Calculated properties

Task: estimate the HSE result for Ti3AlC2 (P63/mmc) (remark: without LO-TO splitting).
Answer: highest zone-center phonon 694 cm⁻¹
When it is measured, the highest zone-centre phonon is 663 cm⁻¹ (by Raman scattering).